Computed values

## Cs2AlCl5 [P4/mmm, #123]
DFT-HSE06 results
average volume per atom: 34.4 Å^3/atom

## FeCo4Mn [P6/mmm, #191], +2.4% [0001] uniaxial strain
DFT-r2SCAN results
remark: doubtful
average volume per atom: 11.8 Å^3/atom

## K3ZnF6 [P-1], -3% biaxial strain in the (001) plane
DFT-r2SCAN results
average volume per atom: 15.9 Å^3/atom

## PdAu3 [Imm2, #44]
DFT-PBEsol results
average volume per atom: 16.4 Å^3/atom

## ε-bismuth sesquioxide [Pccn, #56], biaxially strained by -1.5% in the (100) plane
MACE-MPA-0 (machine-learned potential) results
remark: doubtful: it relaxed to a cell whose proportions differ from the given one's by over 8%
average volume per atom: 21.2 Å^3/atom
measured: unstrained Bi2O3 (Pccn): volume 17.62 Å³/atom (293 K, diffraction)

## ZrRhPdAg [Pmmm]
DFT-r2SCAN results
average volume per atom: 16.3 Å^3/atom

## Mg2SiGeSe6 [R3, #146]
r2SCAN+D3(BJ) results
average volume per atom: 21.5 Å^3/atom

## Ba4SiGeO8 [Pmn21, #31]
SevenNet-0 (machine-learned potential) results
average volume per atom: 17.2 Å^3/atom

## B20 nickel monosilicide, +1.2% [111] uniaxial strain
PET-OMat-S (machine-learned potential) results
average volume per atom: 11.5 Å^3/atom
measured: unstrained NiSi (Pnma): volume 12.09 Å³/atom (diffraction)

## YLaAl2O6 [R-3, #148]
DFT-r2SCAN results
average volume per atom: 13.7 Å^3/atom

## NbAuAg [Cmme]
DFT-PBEsol results
average volume per atom: 17.0 Å^3/atom

## InGa3As4 [I-42m], at 6 GPa
DFT-r2SCAN results
average volume per atom: 22.4 Å^3/atom

## PbZn3SSe3 [Cm, #8]
PET-OMat-S (machine-learned potential) results
average volume per atom: 25.7 Å^3/atom

## TiNb3C3 [R3m, #160]
DFT-r2SCAN results
average volume per atom: 12.3 Å^3/atom

## In3AlSb4 [Pm, #6]
revPBE0 results
average volume per atom: 34.0 Å^3/atom

## CdPbBi2 [I-42d, #122]
DFT (LDA) results
average volume per atom: 37.0 Å^3/atom

## copper selenophosphate [P-43m, #215]
DFT-PBEsol results
average volume per atom: 20.2 Å^3/atom
measured: Cu3PSe4 (Pmn21): volume 20.39 Å³/atom (diffraction)

## cotunnite-type SrH2 [Pnma]
DFT (LDA) results
average volume per atom: 13.8 Å^3/atom
measured: volume 14.93 Å³/atom (293 K, diffraction)

## Ta3W2Nb [Cmm2, #35]
MACE-MPA-0 (machine-learned potential) results
average volume per atom: 17.5 Å^3/atom

## KLa2NbO6 [C2/m, #12], biaxially strained by -2% in the (001) plane
DFT-HSE06 results
average volume per atom: 15.4 Å^3/atom

## In2Al2PAs3 [Fmm2, #42]
DFT-PBEsol results
average volume per atom: 24.6 Å^3/atom

## Zr4C2TeSe [P-6m2, #187]
MACE-MPA-0 (machine-learned potential) results
average volume per atom: 17.4 Å^3/atom

## Mg2ZrTiO6 [C2/m]
rigid-ion Morse (force field) results
average volume per atom: 11.1 Å^3/atom

## GaAl3PSb3 [R3m, #160]
DFT-r2SCAN results
average volume per atom: 27.1 Å^3/atom

## La3P2Se [Immm, #71]
MACE-MPA-0 (machine-learned potential) results
average volume per atom: 28.0 Å^3/atom

## L10 NiFe [P4/mmm, #123], +1.5% [100] uniaxial strain
optPBE-vdW results
average volume per atom: 11.5 Å^3/atom
measured: unstrained NiFe (P4/mmm): volume 11.49 Å³/atom (diffraction)

## PtSb2 [Fm-3m]
DFT-PBEsol results
average volume per atom: 23.4 Å^3/atom
measured: PtSb2 (Pa-3): volume 22.28 Å³/atom (diffraction)

## TaNiSi4 [R-3m, #166]
DFT-PBEsol results
average volume per atom: 14.6 Å^3/atom

## Li3SbSe4 [I-42m, #121]
PET-OMAD-S (machine-learned potential) results
average volume per atom: 24.7 Å^3/atom

## ScGaAl2N4 [Cmmm, #65], biaxially strained by +2% in the (100) plane
DFT-r2SCAN results
average volume per atom: 9.7 Å^3/atom

## LaAl2Si2 [P-3m1, #164], biaxially strained by +2% in the (0001) plane
HISS results
average volume per atom: 22.1 Å^3/atom

## Sc2PdRh [P4/mmm, #123]
PET-OMAD-S (machine-learned potential) results
average volume per atom: 16.8 Å^3/atom